Simulation summary

Q: What does r²SCAN+rVV10 give for Si7Ge5 in Cm (remark: doubtful: it includes the strain energy of another functional's geometry)?
A: The enthalpy of formation is 0.40 eV atom⁻¹.

Task: estimate the MVS result for Ag3Cu4 in I4/mmm (-1% biaxial strain in the (001) plane).
Answer: electronic density of states near the Fermi level (within about 0.2 eV) 0.287 states/eV per atom

Q: What does HSE06 give for Ru6Cu2IrCo6 in Cm (remark: not the ground state)?
A: The computed band gap Eg is 0.00 eV.

Q: What does MACE-MPA-0 (machine-learned potential) give for Cd3Hg2Se2Te3 in Cm (+0.8% biaxial strain in the (001) plane)?
A: The E(ε) − E(0) is 0.955 meV atom⁻¹ and the mean in-plane stress σ∥ (positive = tensile) is 0.551 GPa.

Task: estimate the r²SCAN result for IrMn3Ag2 in Pm, no. 6 (under biaxial strain of -3% in the (001) plane, other dimensions fixed).
Answer: electronic density of states near the Fermi level (within about 0.2 eV) 0.516 states/eV per atom, spin polarization ratio near the Fermi energy -25.24 %, maximum site-projected spin moment 4.118 μB, E(ε) − E(0) 24.90 meV atom⁻¹ and mean in-plane stress σ∥ (positive = tensile) -9.076 GPa

Q: What does PBEsol give for thortveitite-type Sc2Ge2O7 (at a pressure of 6 GPa)?
A: The median ħω of optical transitions is 8.776 eV.

Q: What does PET-OMat-S (machine-learned potential) give for ordered Mg0.5Cd0.5CN2 in R-3m, no. 166?
A: The GH is 29.88 GPa, the E_Hill is 80.93 GPa, the second-order elastic constant C11 is 121.1 GPa, the second-order elastic constant C12 is 51.84 GPa, the second-order elastic constant C13 is 67.40 GPa and the second-order elastic constant C33 is 286.4 GPa.

Q: What does MS2 give for Y3PdZn2 in P4/mmm (remark: doubtful: it includes the strain energy of another functional's geometry)?
A: The enthalpy of formation is -0.53 eV atom⁻¹.

Task: estimate the PBEsol result for CuZn2GaTe4 in I-42m, no. 121.
Answer: cell volume per atom 27.4 A^3/atom

Q: What does WC give for Ag2AuSn in P4/mmm, no. 123?
A: The electronic density of states near the Fermi level (within about 0.2 eV) is 0.315 states/eV per atom and the mean Fermi speed is 11.10 10⁵ m/s.

Task: estimate the r²SCAN result for Na5HF4 in C2/m.
Answer: computed minimum direct band gap 6.088 eV

Task: estimate the HSE12s result for SmRhP in I4_1md, no. 109.
Answer: computed band gap Eg 0.00 eV

Q: What does MACE-MPA-0 (machine-learned potential) give for Ni3Pb4 in R-3m?
A: The GH is 26.19 GPa, the E_Hill is 69.76 GPa, the second-order elastic constant C11 is 100.5 GPa, the second-order elastic constant C12 is 49.00 GPa, the second-order elastic constant C13 is 60.84 GPa and the second-order elastic constant C33 is 81.35 GPa.

Q: What does r²SCAN give for TiW2Al6 in C222, no. 21 (at a pressure of 3 GPa)?
A: The cell length a is 4.849 Å, the b is 8.374 Å, the unit-cell parameter c is 6.769 Å, the ρ is 6.976 g/cm3, the mean nearest-neighbour (NN) spacing is 2.610 Å and the shortest bond length from Ti to its first coordination sphere is 2.697 Å.

Task: estimate the PET-OMat-S (machine-learned potential) result for RbCoO2 in P63/mmc (remark: without LO-TO splitting).
Answer: ω_max(Γ) 551 cm-1

Q: What does r²SCAN+D3(BJ) give for C18H16N4O2 in P-1, no. 2 (at a pressure of 2 GPa) (remark: doubtful)?
A: The electron band mass is 5.73 m_e.

Task: estimate the PET-MAD-S 1.6 (machine-learned potential) result for Y4CuAg2In in R-3m, no. 166.
Answer: enthalpy of formation -0.38 eV atom⁻¹

Task: estimate the PBEsol result for La2CrAlO6 in P4/mmm, no. 123 (remark: not the ground state).
Answer: lowest zone-centre optic mode frequency (negative when imaginary) -117.9 cm-1

Q: What does rev-vdW-DF2 give for CrAs2Se6 in R3, no. 146 (under biaxial strain of +1.6% in the (0001) plane)?
A: The out-of-plane strain normal to (0001) is -0.708 %.

Task: estimate the PBEsol result for AgPdNiGa in Pmmm (remark: doubtful: it relaxed to a cell whose proportions differ from the given one's by over 8%).
Answer: lowest zone-centre optic mode frequency (negative when imaginary) 98.19 cm-1, reflectance R at λ = 589 nm 62.33 %, real refractive index (589 nm) 2.712, extinction coefficient κ (λ = 589 nm) 3.876, real refractive index (193 nm) 1.488 and extinction coefficient κ (λ = 193 nm) 1.699

Task: estimate the optPBE-vdW result for CsCd4N2As in P4/mmm, no. 123.
Answer: reflectance R at λ = 589 nm 36.28 %, real refractive index (589 nm) 3.371, extinction coefficient κ (λ = 589 nm) 1.434, real refractive index (193 nm) 1.106 and extinction coefficient κ (λ = 193 nm) 1.645

Task: estimate the rev-vdW-DF2 result for Sc2Bi2Sb2Te9 in Cm.
Answer: hole eff. mass (directional harmonic avg.) 0.227 m_e

Q: What does MACE-MPA-0 (machine-learned potential) give for Sc8MnCu2 in C2/m?
A: The cell volume per atom is 20.4 A^3/atom.

In experiments on GeSe (Pnma), the volume is 22.57 Å³/atom (diffraction).
Q: What does OFR2 give for GeSe in P6_3/mmc, no. 194?
A: The cell volume per atom is 21.8 A^3/atom.

In experiments on unstrained KNbO3 (P4mm), the volume is 12.98 Å³/atom (diffraction).
Q: What does PET-OMat-S (machine-learned potential) give for rhombohedral KNbO3 in R3m, no. 160 (under biaxial strain of +2% in the (10-10) plane)?
A: The cell volume per atom is 14.1 A^3/atom.

Task: estimate the OFR2 result for TaZn7 in Fm-3m, no. 225.
Answer: electronic density of states near the Fermi level (within about 0.2 eV) 0.274 states/eV per atom

As measured, unstrained BaS (Fm-3m) has a volume of 32.58 Å³/atom (diffraction).
Q: What does LDA give for rock-salt BaS in Fm-3m, no. 225 (under biaxial strain of +0.8% in the (111) plane)?
A: The cell volume per atom is 31.3 A^3/atom.

Q: What does PBEsol give for ordered BaZnSe1.5S0.5 in P1, no. 1?
A: The enthalpy of formation is -1.28 eV atom⁻¹.

Q: What does HSE06+D3(BJ) give for NbF4 in I4/mmm (+3% biaxial strain in the (001) plane)?
A: The cell volume per atom is 14.2 A^3/atom.

Q: What does r²SCAN+D3(BJ) give for TiPt3Se6Te2 in P3m1, no. 156?
A: The electronic density of states near the Fermi level (within about 0.4 eV) is 0.324 states/eV per atom, the spin polarization ratio near the Fermi energy is 18.19 % and the maximum site-projected spin moment is 0.200 μB.

Q: What does r²SCAN give for Ga2BAs2Sb in P3m1?
A: The second-order elastic constant C44 is 41.15 GPa, the Voigt-Reuss-Hill Poisson ratio ν_VRH is 0.233, the theoretical Vickers hardness (Hv, empirical model) is 7.427 GPa, the longitudinal sound velocity vl (polycrystalline) is 5.090 km/s, the polycrystalline transverse sound velocity is 3.004 km/s and the Debye temperature from elastic wave velocities is 356.8 K.

Q: What does vdW-DF3-opt2 give for SnSi5N8 in I-4?
A: The hole eff. mass (directional harmonic avg.) is 1.343 m_e.